First-principles data

B<sub>4</sub>P<sub>2</sub>AsSb (space group #25) by DFT (PBEsol) => hole effective mass m<sub>h</sub>* harmonically averaged over directions 0.264 m_0, modulus of rigidity (Hill average) 126.2 GPa, E<sub>VRH</sub> 292.4 GPa, Poisson's ratio (Voigt–Reuss–Hill average) 0.158, Vickers hardness (empirical model) 19.06 GPa
Hg<sub>2</sub>AsF (space group #166), at 10 GPa by DFT (PBEsol) (remark: doubtful) => lattice parameter a 4.578 Å, lattice parameter c 10.77 Å, mean NN distance 2.670 Å
In<sub>2</sub>SnSe<sub>4</sub> (space group #119) by DFT (PBEsol) => density of electronic states g(E) within roughly 0.2 eV on either side of the Fermi level 0.255 states/eV per atom
ReMoS<sub>3</sub>Se (space group #156), +3% biaxial strain in the (0001) plane by PBE+D3(BJ) => ε<sub>⊥</sub> (normal to the (0001) plane) -2.386 %
MoSbF (space group #187) by rev-vdW-DF2 => density of electronic states g(E) within roughly 0.2 eV on either side of the Fermi level 0.793 states/eV per atom, electron spin polarization in an energy window around E<sub>F</sub> 47.22 %, maximum atom-resolved spin moment 1.703 μ_B
Sn<sub>2</sub>CuAg<sub>5</sub> (space group #25), -1% biaxial strain in the (010) plane by DFT (PBE) => density of electronic states g(E) within roughly 0.2 eV on either side of the Fermi level 0.284 states/eV per atom, average in-plane stress (σ<sub>xx</sub> + σ<sub>yy</sub>)/2 (tensile > 0) -1.101 GPa
spinel Al<sub>2</sub>CdO<sub>4</sub> by DFT (PBEsol) => E − E(Cmcm) -83.50 meV/atom
MoSSe (space group #187), +6.75% shear strain between [1-100] and [0001] by WC => computed band-gap energy 0.63 eV; vs experimental value: MoSSe (P3m1): optical gap = 1.78 eV (film, 1 layer, 0 K, photoluminescence of the neutral exciton)
Zn<sub>2</sub>HgCdS<sub>4</sub> (space group #8), -3.6% biaxial strain in the (010) plane by PET-OMat-S+D3(BJ) (machine-learned potential) => total energy per atom referenced to zero strain 16.85 meV/atom, average in-plane stress (σ<sub>xx</sub> + σ<sub>yy</sub>)/2 (tensile > 0) -3.042 GPa
Co<sub>2</sub>Nb (space group #164) by LAK => net spin moment 1.11 μB per atom
MgS (space group #186) by GW (G0W0 from PBE) => computed band-gap energy 4.93 eV
h-MgO (space group #194) by DFT (PBE) => ε(0) 7.4; vs experimental value: MgO (phase not stated): static permittivity = 9.8 (single crystal, 80 K, at 8 GHz)
Hf<sub>3</sub>C<sub>2</sub>N (space group #12), +2.25% biaxial strain in the (010) plane, other dimensions held by DFT (PBEsol) => density of electronic states g(E) within roughly 0.4 eV on either side of the Fermi level 0.200 states/eV per atom, total energy per atom referenced to zero strain 23.59 meV/atom, average in-plane stress (σ<sub>xx</sub> + σ<sub>yy</sub>)/2 (tensile > 0) 13.49 GPa
ordered Ga<sub>0.5</sub>In<sub>1.5</sub>O<sub>3</sub> (space group #6), +3% uniaxial strain along [100], other dimensions held by optB88-vdW (remark: doubtful) => hole effective mass m<sub>h</sub>* harmonically averaged over directions 2.047 m_0
Y<sub>4</sub>PS<sub>3</sub> (space group #221) by DFT (PBEsol) => ΔH<sub>f</sub> -2.10 eV per atom
LiNbO3-type TiMnO<sub>3</sub>, -3% biaxial strain in the (0001) plane by r2SCAN meta-GGA => computed band-gap energy 1.38 eV
CoNiCu (space group I4mm) by DFT (PBEsol) => K<sub>0</sub> 205 GPa
ZrPtSe4, sheet by AM05 (remark: doubtful: the gap is so narrow that the bands may be crossed or inverted) => computed smallest valence-to-conduction band gap at the same k-point 0.497 eV
Cs2AuF4 (space group I4/mmm) by DFT (PBEsol) => density of electronic states g(E) within roughly 0.2 eV on either side of the Fermi level 0.405 states/eV per atom
γ-CuBr (space group #216) by DFT (PBEsol) (remark: doubtful) => isotropic aggregate V<sub>P</sub> 3.736 km/s, transverse acoustic velocity v<sub>T</sub> in polycrystalline form 1.490 km/s, Debye temperature Θ<sub>D</sub> from the average sound velocity 180.1 K; vs experimental value: longitudinal speed of sound = 3.33 km/s (single crystal, low temperature, resonant Brillouin scattering), Debye temperature = 207 K (300 K)
ordered Mg<sub>0.25</sub>Zn<sub>0.75</sub>O (space group #6), +1.5% biaxial strain in the (010) plane by PET-OMAD-S (machine-learned potential) => V/N 12.0 Å^3/atom
HfWTi2O8 (space group Imm2), -1.6% uniaxial strain along [010] by r2SCAN meta-GGA => V/N 11.1 Å^3/atom
ordered Sn<sub>0.125</sub>Ge<sub>0.125</sub>Si<sub>0.75</sub> (space group #38), -0.8% uniaxial strain along [010] by DFT (PBE) (remark: doubtful: the gap is so narrow that the bands may be crossed or inverted) => computed smallest valence-to-conduction band gap at the same k-point 0.388 eV
SnPbBa<sub>2</sub>O<sub>6</sub> (space group #12) by DFT (PBE) => V/N 15.6 Å^3/atom
SrAl4O7 (space group C2/c), -1.2% uniaxial strain along [100] by rigid-ion Morse (force field) => V/N 12.5 Å^3/atom; vs experimental value: unstrained SrAl4O7 (C2/c): volume = 13.03 Å³/atom (diffraction)
Hf<sub>2</sub>BiKO<sub>6</sub> (space group #38), started as Cm by MACE-MPA-0 (machine-learned potential) => E − E(Amm2) 0.00 meV/atom
HfSi<sub>5</sub>C<sub>3</sub>Ge<sub>3</sub> (space group #6) by DFT (PBEsol) => density of electronic states g(E) within roughly 0.4 eV on either side of the Fermi level 0.298 states/eV per atom
NbCs<sub>3</sub>O<sub>8</sub> (space group #121), on the lattice of Rb3NbO8 by DFT (PBE) => mean NN distance 1.892 Å, first-shell ⟨d⟩ at the Cs site 3.121 Å
ferroelectric NbLiO<sub>3</sub> (space group #161) by DFT (PBEsol) => ε(0) 38.4; vs experimental value: static permittivity = 28 (single crystal, 298 K, component along modulating field)
Nb<sub>3</sub>N<sub>2</sub>O<sub>3</sub> (space group #36) by DFT (PBEsol) => V/N 12.9 Å^3/atom
Mo<sub>2</sub>WTaAs<sub>4</sub> (space group #25) by r2SCAN meta-GGA => V/N 16.5 Å^3/atom
SnSi3C4 (space group P-43m), -3.6% uniaxial strain along [111] by PBE+D3 => total energy per atom referenced to zero strain 21.62 meV/atom, axial stress under uniaxial loading (tensile positive) -16.63 GPa